formula & symmetry & system & theory & remark & result & measured \\
\hline
monoclinic MgCd$_{5}$Te$_{6}$(010) slab & Cm & slab thickness = 20.6 Å & DFT (PBEsol) & - & calculated minimum direct energy gap 1.252 eV & - \\
orthorhombic La2SeSTe4 & Amm2, no. 38 & atomically thin sheet, layer count 1 & DFT-LDA & doubtful: it includes the strain energy of another functional's geometry & formation energy per atom -1.27 eV atom⁻¹ & - \\
monoclinic FeNb$_{2}$O$_{6}$ & C2/m & - & HSE06 hybrid DFT & - & V/N 12.4 Å3/atom & FeNb2O6 (Pbcn): volume 11.47 Å³/atom (diffraction) \\
tetragonal Y$_{5}$Bi$_{4}$Te & I4/m & neutral antisite tellurium on the yttrium sublattice (next to 4 Bi and 2 Te), relative to the pure elements, supercell of 30 atoms & MACE-MPA-0 (machine-learned potential) & - & energy of formation 3.68 eV & - \\
orthorhombic Ca$_{6}$AgGa$_{5}$ & Cmmm & neutral vacant calcium site (next to 2 Ag and 6 Ga), 36 atoms per supercell & r2SCAN meta-GGA & - & average outward displacement of the defect's nearest neighbors -0.699 Å; displacement d$_{max}$ of the most displaced host atom 2.498 Å & - \\
orthorhombic CaMgIn & Pnma & neutral antisite calcium on the magnesium sublattice, relative to the pure elements, supercell of 24 atoms & r2SCAN meta-GGA & - & energy of formation 0.31 eV & - \\
monoclinic Ba$_{2}$LuScAu$_{2}$Te$_{6}$ & C2/m & - & DFT (PBEsol) & - & isotropic shear modulus μ (Hill approximation) 19.71 GPa; Young's modulus E in the Hill approximation 51.33 GPa; maximum zone-centre vibrational frequency of the computational cell 198.6 cm⁻¹; Poisson's ratio (Voigt–Reuss–Hill average) 0.302; isotropic aggregate V$_{P}$ 2.996 km s⁻¹; transverse wave speed c$_{T}$ in a polycrystalline solid 1.594 km s⁻¹ & - \\
Ba2CdB2O6 & C2/m & (100) surface, 4.2 Å film & HSE03 & - & ionization energy 4.57 eV & - \\
Ta3NbCo8 & P-4m2 & - & PBEsol+DMFT & - & maximum PM-phase persistent d-shell moment 0.276 μ_B; largest instantaneous d-shell moment m$_{inst}$ 1.755 μ_B & - \\
monoclinic TaNbCl$_{6}$Br$_{2}$ & C2 & - & HSE06+D3 & - & calculated band-gap energy 2.13 eV & - \\
hexagonal LuTeH & P$\bar{6}$m2 & - & HISS & - & calculated minimum direct energy gap 2.616 eV; directional harmonic mean hole mass ⟨1/m$_{h}$*⟩⁻¹ 0.196 m_0 & - \\
Pb7SeTe6 & P-1 & neutral Pb vacancy (site 1 of 4), 28-atom cell, from the pure elements & r2SCAN meta-GGA & doubtful & energy of formation 2.08 eV & - \\
RhCu3Ga3 & P63/m & (0001) surface, 10.3 Å film & HSE06 hybrid DFT & - & calculated band-gap energy 0.00 eV & - \\
Sr2Pt4Al3Si & C222 & - & r2SCAN meta-GGA & - & density of electronic states g(E) within roughly 0.4 eV on either side of the Fermi level 0.456 states/eV per atom & - \\
rhombohedral Lu$_{4}$Sn$_{3}$GeO$_{14}$ & R$\bar{3}$m & - & DFT (PBEsol) & - & median of the energy distribution of optical transitions 8.680 eV; E$_{mix}$ (ref. Lu$_{2}$Sn$_{2}$O$_{7}$ and Lu$_{2}$Ge$_{2}$O$_{7}$, both Fd$\bar{3}$m) 3.277 meV atom⁻¹ & - \\
Pd$_{3}$Cu & - & film with its surfaces parallel to the (0001) planes, thickness ≈ 9 Å, Zn substituted for the outermost Cu & SOGGA & - & vacuum work function 5.02 eV & - \\
tetragonal Cu$_{9}$Al$_{2}$Ge & P4/mmm & - & r2SCAN meta-GGA & - & density of electronic states g(E) within roughly 0.4 eV on either side of the Fermi level 0.285 states/eV per atom & - \\
Si & C2/m & Al substituting for Si (site 1 of 4), 2.08% Al & DD-r2SCANH & - & calculated widest gap in the density of states around E$_{F}$ 0.417 eV; largest local magnetic moment (spin contribution) 0.052 μ_B & undoped Si (Fd-3m): band gap 1.11 eV (300 K) \\
tetragonal Ca$_{2}$Ni$_{3}$CuGa$_{4}$ & P$\bar{4}$m2 & neutral vacant nickel site (4-fold site), relative to the pure elements, supercell of 30 atoms & PET-OMat-S (machine-learned potential) & - & energy of formation 0.58 eV & - \\
Y3GeTe2 & C2/m & - & PET-OMat-S (machine-learned potential) & without LO-TO splitting & highest optical phonon frequency at Γ 190 cm⁻¹ & - \\
monoclinic HfTeSe$_{4}$ & P2/m & two-dimensional structure, 1 monolayer & r2SCAN+D3(BJ) & - & ionization energy 5.79 eV & - \\
cubic La$_{6}$In$_{2}$CO & Fm$\bar{3}$m & boron atom occupying a carbon lattice site, 1 out of 4 & r2SCAN meta-GGA & - & density of electronic states g(E) within roughly 0.4 eV on either side of the Fermi level 0.531 states/eV per atom & - \\
orthorhombic CaZrF$_{6}$ & Cmme & neutral vacant calcium site, 32 atoms per supercell & r2SCAN meta-GGA & - & net spin magnetic moment per cell 2 μ_B; largest local magnetic moment (spin contribution) 0.473 μ_B & - \\
ScPtGa & P-6m2 & neutral B interstitial, 36-atom cell & r2SCAN+rVV10 & doubtful: the cells may differ in a second way, such as a distortion that only some of them made, so their differences needn't come from the stated change & density of electronic states g(E) within roughly 0.4 eV on either side of the Fermi level 0.449 states/eV per atom & - \\
monoclinic TiHf$_{2}$TaSe$_{8}$ & P2/m & vanadium atom occupying a hafnium lattice site (site 1 of 2), 1 out of 4 & r2SCAN+D3(BJ) & - & cell length a 6.235 Å; b 3.595 Å; cell length c 12.28 Å; ⟨d⟩ from the doped site to its 6 NNs 2.554 Å; change in average atomic volume -2.788 % & - \\
monoclinic ZrTa$_{2}$C$_{3}$ & C2/c & neutral hydrogen in an interstitial position, relative to the pure elements, supercell of 36 atoms & DFT (PBEsol) & - & energy of formation 1.52 eV & - \\
Na3AlF6 & P21/c & neutral F vacancy (site 3 of 3), 40-atom cell, from the pure elements & r2SCAN meta-GGA & - & energy of formation 7.10 eV & - \\
HgB4O7 & Pmn21 & neutral Hg vacancy, 48-atom cell & r2SCAN+rVV10 & - & net spin magnetic moment per cell 2 μ_B; largest local magnetic moment (spin contribution) 0.347 μ_B & - \\
TiRhAs & - & film with its surfaces parallel to the (110) planes, ~8 Å thick, indexed on the ordered crystal's axes, outermost As replaced by P & DFT-LDA & - & electron affinity χ 4.21 eV & - \\
hexagonal Y$_{3}$Rh$_{2}$Au$_{3}$(10$\bar{1}$0) slab & P$\bar{6}$2m & slab thickness = 6.2 Å & HISS & - & vacuum work function 3.48 eV & - \\
Sr3Au2Sn & P4/mmm & (101) surface, 14.4 Å film & r2SCAN meta-GGA & - & mean nearest-neighbour distance 3.210 Å; film thickness (nucleus to nucleus) 13.24 Å; separation of the closest pair of atoms 3.104 Å & - \\
monoclinic W$_{2}$S$_{3}$Se & Pc & two-dimensional structure, 1 monolayer & rVV10 & - & cleavage energy E$_{cl}$ 0.46 J m⁻² & - \\